{"compound": "MnCoPdNi", "space_group": "Pmmm", "system": "-3% biaxial strain in the (100) plane, other dimensions held", "method": "PET-OMat-S (machine-learned potential)", "energy relative to the unstrained cell [meV/atom]": 21.59, "mean in-plane stress, positive in tension [GPa]": -9.200}
{"compound": "Fe4Co3Pd", "space_group": "Im-3m", "system": "on the lattice of Fe4Co3Ni", "method": "PBEsol", "elastic constant C44 [GPa]": 162.2, "largest spin moment on one atom [μB]": 2.691}
{"compound": "B1 CrN", "method": "r2SCAN", "remark": "not the ground state", "density of states within about 0.2 eV of the Fermi level [states/eV per atom]": 0.296, "mean Fermi velocity [10⁵ m/s]": 2.770, "spin polarisation near the Fermi level [%]": 72.94, "largest spin moment on one atom [μB]": 2.874, "experiment": "ordered moment 2.4 μB (for Cr, in the orthorhombic phase below the Néel point, by neutron diffraction)"}
{"compound": "Pd2Ni3", "space_group": "C2/m", "system": "spins alternating (010) planes", "method": "PBE", "remark": "doubtful", "density of states within about 0.4 eV of the Fermi level [states/eV per atom]": 1.957}
{"compound": "ScAlO3", "space_group": "R3c", "system": "at 6 GPa", "method": "LDA", "volume [Å³/atom]": 9.1, "experiment": "ScAlO3 (Pnma) at ambient pressure: volume 9.30 Å³/atom (293 K, diffraction)"}
{"compound": "CoSnS3", "space_group": "R3c", "system": "no spin", "method": "PBEsol", "remark": "doubtful: it includes the strain energy of another functional's geometry", "energy relative to the ferromagnetic start [meV per Co atom]": -12.81}
{"compound": "AlYO3", "space_group": "P3m1", "method": "PBE", "calculated band gap [eV]": 3.17}
{"compound": "HgZnS2", "space_group": "P3m1", "method": "PBEsol", "formation energy [eV/atom]": -0.49}
{"compound": "ordered Ge0.25Si0.75", "space_group": "R3m", "system": "+1.5% biaxial strain in the (0001) plane", "method": "GW (G0W0 from PBE)", "calculated smallest direct gap [eV]": 1.366}
{"compound": "CuPt-ordered In0.5Ga0.5P", "space_group": "R3m", "method": "GFN1-xTB (tight binding)", "lowest optical phonon at the zone centre (negative if imaginary) [cm⁻¹]": 53.86}
{"compound": "GeSi6", "space_group": "R3m", "system": "+1% biaxial strain in the (0001) plane", "method": "MACE-MPA-0 (machine-learned potential)", "volume [Å³/atom]": 21.1}
{"compound": "CaMg2As2", "space_group": "P-3m1", "system": "+1.6% biaxial strain in the (0001) plane", "method": "PBE+D4", "remark": "doubtful: the cell isn't fully relaxed", "energy relative to the unstrained cell [meV/atom]": 4.703, "mean in-plane stress, positive in tension [GPa]": 1.887}
{"compound": "ordered Hf0.25Zr0.75O2", "space_group": "P-4m2", "method": "r2SCAN", "volume [Å³/atom]": 11.2}
{"compound": "InB2N3", "space_group": "Cmc21", "system": "+1.5% biaxial strain in the (100) plane", "method": "PBE", "energy relative to the unstrained cell [meV/atom]": 7.770, "mean in-plane stress, positive in tension [GPa]": 9.405}
{"compound": "ordered Sn0.125Si0.875", "space_group": "I-42m", "method": "PBEsol", "electron effective mass [m_e]": 0.26}
{"compound": "Cs2Al2SO3", "space_group": "R-3m", "method": "LDA", "calculated smallest direct gap [eV]": 3.287}
{"compound": "PtNiAl2", "space_group": "P21", "system": "+1.6% biaxial strain in the (010) plane", "method": "MACE-MPA-0 (machine-learned potential)", "energy relative to the unstrained cell [meV/atom]": 5.952, "mean in-plane stress, positive in tension [GPa]": 4.252}
{"compound": "C14 Laves phase NbFe2", "system": "+0.75% shear strain between [0001] and [1-100]", "method": "PBE", "magnetic moment [μB/atom]": 0.74}
{"compound": "ScSbTe3", "space_group": "Cc", "method": "PBE", "density [g/cm³]": 5.239, "mean distance to the nearest neighbour [Å]": 2.917, "lattice constant a [Å]": 14.26, "lattice constant b [Å]": 7.171, "lattice constant c [Å]": 7.672, "β of the conventional cell [°]": 117.4}
{"compound": "Sc2AlGaO6", "space_group": "R3", "system": "+2.4% biaxial strain in the (0001) plane", "method": "PET-OMAD-S (machine-learned potential)", "energy relative to the unstrained cell [meV/atom]": 14.94, "mean in-plane stress, positive in tension [GPa]": 9.465}
{"compound": "Pd7Ga3", "space_group": "C2/m", "system": "-1% biaxial strain in the (001) plane", "method": "PBE", "density of states within about 0.2 eV of the Fermi level [states/eV per atom]": 0.297, "energy relative to the unstrained cell [meV/atom]": 2.087, "mean in-plane stress, positive in tension [GPa]": -2.286}
{"compound": "ordered Zr0.75Ti0.25N", "space_group": "Pm-3m", "method": "SevenNet-0 (machine-learned potential)", "volume [Å³/atom]": 11.8}
{"compound": "Pb2ZrTiO6", "space_group": "Pmm2", "system": "+2.4% biaxial strain in the (010) plane", "method": "r²SCAN+rVV10", "remark": "doubtful", "electron effective mass [m_e]": 0.54}
{"compound": "ordered Sn0.5Ge0.5O2", "space_group": "Pmn21", "system": "+1.12% shear strain between [001] and [100]", "method": "PBE", "energy relative to the unstrained cell [meV/atom]": 0.401, "shear stress [GPa]": 1.026}
{"compound": "ordered ZrS1.6Se0.4", "space_group": "P-3m1", "method": "r²SCAN+rVV10", "calculated smallest direct gap [eV]": 1.230}
{"compound": "Bi", "space_group": "P4/nmm", "method": "optB88-vdW", "volume [Å³/atom]": 35.0, "experiment": "Bi (R-3m): volume 34.99 Å³/atom (4 K, diffraction)"}
{"compound": "Cu2O", "space_group": "R-3m", "system": "+2.4% uniaxial strain along [1-100]", "method": "PBEsol", "calculated smallest direct gap [eV]": 1.132, "experiment": "unstrained Cu2O (Pn-3m): band gap 2.1 eV (298 K)"}
{"compound": "In2Ga3Al3N8", "space_group": "Pm", "system": "Pm order with 53% unlike pairs", "method": "LDA", "remark": "doubtful: it includes the strain energy of another functional's geometry", "energy relative to the Pm order with 60% unlike pairs [meV/atom]": -0.385}
{"compound": "Fe14CoNi", "space_group": "Cmmm", "method": "SevenNet-0 (machine-learned potential)", "bulk modulus [GPa]": 183}
{"compound": "Na2MnGeS4", "space_group": "I-42m", "system": "-2.4% biaxial strain in the (110) plane", "method": "LDA", "magnetic moment [μB/atom]": 0.00}
{"compound": "NbWS3Se", "space_group": "P3m1", "system": "-2.4% biaxial strain in the (0001) plane", "method": "GFN1-xTB (tight binding)", "volume [Å³/atom]": 16.3}
{"compound": "TlBi", "space_group": "Pm-3m", "method": "r2SCAN", "density of states within about 0.2 eV of the Fermi level [states/eV per atom]": 0.593}